With PBEsol, we obtain for monoclinic MoPdGe₂ (P2₁) a computed band gap of 0.00 eV.

With TPSS, we obtain for monoclinic HfO₂ (P2₁/c) (-3% uniaxial strain along [100]) a computed band gap of 4.09 eV. As measured, unstrained HfO2 (monoclinic, P21/c) has a band gap of 5.8 eV.

Calculations on trigonal SnSi₅ (P3m1) with GW (G0W0@PBE) yield a computed band gap of 0.53 eV.

With LDA, we obtain for Ge2As2Te5 (P-3m1) (-1.6% biaxial strain in the (0001) plane) (remark: doubtful: the gap is so narrow that the bands may be crossed or inverted) a computed band gap of 0.03 eV.

Calculations on W3MoTe8 (P-6m2) with r2SCAN+rVV10 yield a computed band gap of 0.93 eV.

With revTPSS, we obtain for tetragonal AgAuF₄ (I4/mcm) (+2% biaxial strain in the (001) plane) a computed band gap of 0.98 eV.

Calculations on hexagonal In₂GaAlS₆ (P6̄m2) (at 1.5 GPa) with PBEsol yield a computed band gap of 0.22 eV.

Calculations on monoclinic TiV₃O₈ (C2/m) (+0.75% shear strain between [100] and [010]) with LDA yield a computed band gap of 0.00 eV.

Calculations on cubic GaAl₃N₄ (P4̄3m) (+2% biaxial strain in the (001) plane, other dimensions held) with HSE06@PBE yield a computed band gap of 4.22 eV. As measured, Al0.75Ga0.25N (alloy, wurtzite, P63mc) has a band gap of 5.25 eV (film, 300 K, deep-UV photoluminescence).

Calculations on LaSnAlTiO6 (F-43m) with SCAN yield a computed band gap of 2.29 eV.

With PBE, we obtain for monoclinic Sc₂TiSiO₇ (Cm) (-2.4% biaxial strain in the (001) plane) a computed band gap of 4.00 eV.

Calculations on tetragonal Sb₂RuCoO₆ (P4mm) (at 2 GPa) with r2SCAN yield a computed band gap of 0.00 eV.